Co9AgSn2 in P-3m1 by HSE (remark: doubtful) -> formation enthalpy 0.0 eV/atom
trigonal InB2P2Sb in P3m1 by PET-OMAD-S (machine-learned potential) -> formation enthalpy 0.2 eV/atom
Fe5Co2Ni in R3m, +3.6% biaxial strain in the (0001) plane by PBEsol+DMFT -> long-time d-shell moment in the paramagnet (maximum over sites) 2.338 μ_B, maximum instantaneous local moment of a d shell 2.644 μ_B
LuVO3 perovskite, P = 10 GPa by OFR2 -> electronic DOS in a window of about ±0.4 eV centered on the Fermi energy 0.399 states/eV per atom, DOS spin polarization near E_F 99.92 %, maximum spin magnetic moment on a single atom 1.792 μ_B [measured: LuVO3 (Pnma) at ambient pressure: ordered moment 1.2 μB (single crystal, for V, single-crystal neutron diffraction and spherical neutron polarimetry)]
orthorhombic intermetallic Fe4PtNi in Cmmm, ε_biax = +0.8% in the (001) plane by GGA-PBEsol -> distance from nickel to the furthest atom in its first coordination sphere 2.606 Å, out-of-plane strain normal to (001) -1.281 %
tetragonal YAlTa2O8 (yttrium aluminum tantalum oxide) in I-4 by r²SCAN -> hole conductivity effective mass (directional harmonic mean) 1.908 m_e
monoclinic C4O6 in P21/c by HSE06+D3(BJ) -> calculated minimum vertical band gap 4.939 eV
monoclinic Hf2MnTe4 (hafnium manganese telluride) in C2/m by GGA-PBEsol -> electronic DOS in a window of about ±0.2 eV centered on the Fermi energy 0.466 states/eV per atom, DOS spin polarization near E_F -6.62 %, maximum spin magnetic moment on a single atom 3.614 μ_B